DFT results

tetragonal AlCr₃N₄ in I4/mmm by r2SCAN meta-GGA => total magnetic moment per atom 0.0 μB/atom
Mn3ScO5H in C2/m by r²SCAN+rVV10 => E_f -2.3 eV atom⁻¹
cubic La₃Se₄ in I-43d by r2SCAN meta-GGA => E_f -2.3 eV atom⁻¹ [expt.: formation enthalpy = -1340 kJ/mol (298 K)]
monoclinic LaBe₂H₇ in Pc by r2SCAN meta-GGA => total magnetic moment per atom 0.0 μB/atom